Calculated properties

Crystal, Symmetry, Case, Functional, Result, expt.
NbAl3 (niobium trialuminide), Cmmm, -, GGA-PBEsol, lowest q = 0 optical phonon frequency ν_opt (minus sign if imaginary) 62.53 cm⁻¹, -
SnHfSi2O8, I-4m2, -3.6% biaxial strain in the (001) plane, MACE-MPA-0 (machine-learned potential), lowest q = 0 optical phonon frequency ν_opt (minus sign if imaginary) 95.30 cm⁻¹, -
Pb2ZrTiO6 (lead zirconate titanate 50/50), P4mm, -1% uniaxial strain along [110], GGA-PBEsol, "lowest q = 0 optical phonon frequency ν_opt (minus sign if imaginary) 25.52 cm⁻¹; mean clamped-ion dielectric constant 6.705; n_avg (long-wavelength limit, mean over directions) 2.589", "PbZr0.5Ti0.5O3 (alloy, P4mm): refractive index = 2.54 (film, ellipsometry at 633 nm); PbZr0.5Ti0.5O3 (perovskite, P4mm): electronic permittivity = 5.64 (film, spectroscopic ellipsometry)"
GaSb (gallium(III) antimonide), -, two-dimensional structure, PBE+D3(BJ), lowest q = 0 optical phonon frequency ν_opt (minus sign if imaginary) -99.36 cm⁻¹, -
CdAs2O6 (cadmium metaarsenate), P-31m, +0.75% biaxial strain in the (0001) plane, GGA-PBEsol, "lowest q = 0 optical phonon frequency ν_opt (minus sign if imaginary) 131.1 cm⁻¹; mean clamped-ion dielectric constant 4.245; n_avg (long-wavelength limit, mean over directions) 2.060; signed birefringence (n_ε − n_ω) -0.172", -
AuTlP2, R3m, -, MACE-MPA-0 (machine-learned potential), lowest q = 0 optical phonon frequency ν_opt (minus sign if imaginary) 24.95 cm⁻¹, -
SnO2 (tin(IV) oxide), P3221, -, GGA-PBE, lowest q = 0 optical phonon frequency ν_opt (minus sign if imaginary) 95.04 cm⁻¹, -
hcp elemental ruthenium, P63/mmc, +3% biaxial strain in the (10-10) plane, EAM (force field), lowest q = 0 optical phonon frequency ν_opt (minus sign if imaginary) 186.1 cm⁻¹, -
MnF2 (manganous fluoride), -, two-dimensional structure, r²SCAN, lowest q = 0 optical phonon frequency ν_opt (minus sign if imaginary) 258.8 cm⁻¹, -
Sb4S3Se3, Pm, -, PET-MAD-S 1.6+D3(BJ) (machine-learned potential), lowest q = 0 optical phonon frequency ν_opt (minus sign if imaginary) 23.24 cm⁻¹, -
NiAs-type nickel bismuthide, -, -1% uniaxial strain along [0001], PET-OMAD-S (machine-learned potential), lowest q = 0 optical phonon frequency ν_opt (minus sign if imaginary) 95.33 cm⁻¹, -
RuSi2, Fm-3m, -, GGA-PBE, lowest q = 0 optical phonon frequency ν_opt (minus sign if imaginary) 248.1 cm⁻¹, -
Al4As3Sb, R3m, -, GFN1-xTB (tight binding), lowest q = 0 optical phonon frequency ν_opt (minus sign if imaginary) -26.00 cm⁻¹, -
ZnMgSe2, P3m1, +0.75% uniaxial strain along [11-20], GGA-PBE, "lowest q = 0 optical phonon frequency ν_opt (minus sign if imaginary) 52.99 cm⁻¹; mean clamped-ion dielectric constant 5.874; n_avg (long-wavelength limit, mean over directions) 2.424", -
B11 AgZr, P4/nmm, "-1.5% biaxial strain in the (100) plane, other dimensions held", EAM (force field), lowest q = 0 optical phonon frequency ν_opt (minus sign if imaginary) 121.8 cm⁻¹, -
full-Heusler SnFe2Ti, -, -1.6% biaxial strain in the (001) plane, GGA-PBEsol, lowest q = 0 optical phonon frequency ν_opt (minus sign if imaginary) 228.2 cm⁻¹, -